DFT results

Ba4Mo6O19 [I23] | a learned potential, Reuss's bound at 300 K, on a structure that the potential relaxed and DFT didn't | bulk modulus in the Reuss approximation at 300 K computed with a machine-learned force field 108.5 GPa
tantalum disilicide (TaSi2) [No. 180] | a learned potential, Reuss's bound at 300 K, on a structure that the potential relaxed and DFT didn't | bulk modulus in the Reuss approximation at 300 K computed with a machine-learned force field 188.1 GPa; vs experiment: bulk modulus 192.5 GPa (295 K, resonant ultrasound spectroscopy)